Computed values

DFT-HSE06 gives the (111) surface of Na in Im-3m (14.5 Å film) a calculated band gap of 0.00 eV. Measurements on bulk Na (bcc, Im-3m) find a band gap of 0 eV (a metal, no gap).

PET-OMAD-S (machine-learned potential) gives YPt2Pd3 in R-3m (remark: without LO-TO splitting) a top optical phonon of 217 cm-1.

DFT (LDA) gives Si substituting for P in In3P2O8 in I-43d (1 in 8) (remark: doubtful: it includes the strain energy of another functional's geometry) a substitution energy of 0.44 eV.

DFT-r2SCAN predicts that the RuMgO4(001) surface in P21/c, No. 14 (5.0 Å thick film) has an ionization energy of 5.60 eV.

DFT-HSE06 predicts that the Hg4CdSSe4(100) surface in Imm2, No. 44 (8.6 Å thick film) has a calculated smallest direct gap of 1.393 eV.

DFT-r2SCAN gives the Cr5V3(110) surface in P4/mmm, No. 123 (4.0 Å thick film) a density of states within about 0.2 eV of the Fermi level of 1.720 states/eV per atom.

r²SCAN+rVV10 predicts that Mn substituting for Ni in NiPo in P63/mmc (1 in 16) has a density of states within about 0.4 eV of the Fermi level of 0.607 states/eV per atom, a spin polarisation near the Fermi level of -1.08 %, a net spin moment of the cell of 4.05 μB and a largest spin moment on one atom of 4.071 μB.

DFT-PBEsol gives CuMgAs in P3m1, No. 156 a volume of 18.1 Å³/atom. Measurements on CuMgAs (P4/nmm) find a volume of 16.31 Å³/atom (diffraction).

AM05 predicts that a neutral Zr-on-Hf antisite defect (site 1 of 2) in ZrHf2Al4C6 in R3m, No. 160 (52 atoms/cell) has a density of states within about 0.4 eV of the Fermi level of 0.139 states/eV per atom.

DFT-PBEsol predicts that the AgP3O8(110) surface in C2/m, No. 12 (12.3 Å thick film) has an ionization energy of 6.34 eV.

DFT (LDA) predicts that a neutral Li-on-Ca antisite defect in CaLiAs in P4/nmm, No. 129 (24-atom supercell, referenced to the pure elements) (remark: doubtful: it includes the strain energy of another functional's geometry) has a defect formation energy of 1.78 eV.

DFT-PBEsol gives AlY6Sb2 in P-62m, No. 189 a lowest optical phonon at the zone centre (negative if imaginary) of 44.86 cm⁻¹.

DFT-HSE06 gives Na at the Li position in ZnLiRbO2 in I-4m2, No. 119 (1 of 5 replaced) (remark: doubtful: it includes the strain energy of another functional's geometry) a substitution energy of 1.73 eV.

BEEF-vdW predicts that Ni5Cr in Amm2, No. 38 has a density of states within about 0.4 eV of the Fermi level of 1.573 states/eV per atom, a spin polarisation near the Fermi level of -9.68 % and a largest spin moment on one atom of 0.422 μB.

DD-RSH-CAM predicts that Cr at the vanadium position in VLi3OF5 in P1, No. 1 (1 of 4 replaced) has a calculated gap between filled and empty levels of 7.901 eV, a net spin moment of the cell of 5 μB and a largest spin moment on one atom of 2.319 μB.

DFT-PBEsol predicts that Ta5MoPt10 in Immm has a bulk modulus of 280 GPa.